First-principles data

crystal & space group & method & volume per atom [Å³/atom] & observed \\
\hline
NbFeGe & P4/nmm & r2SCAN & 15 & - \\
TaPdPt & Ama2 & r2SCAN & 16 & - \\
SrNi4Ge4 & I4/m & r2SCAN & 17 & - \\
LaY4S5 & Immm & r2SCAN & 22 & - \\
V4GaAl3 & C2/m & r2SCAN & 14 & - \\
K2PuF7 & C2/c & r2SCAN+U & 15 & - \\
RbC2N3 & P21/c & r2SCAN & 17 & volume = 16.72 Å³/atom (diffraction) \\
ThPa3O8 & R-3m & r2SCAN & 14 & - \\
HfCo12B6 & R-3m & r2SCAN & 9 & - \\
PdPtCuSn & I-4m2 & r2SCAN & 15 & - \\
CrPd6Au2 & P42/mnm & r2SCAN & 15 & - \\
Hf4Ru5Al & P4/mmm & r2SCAN & 16 & - \\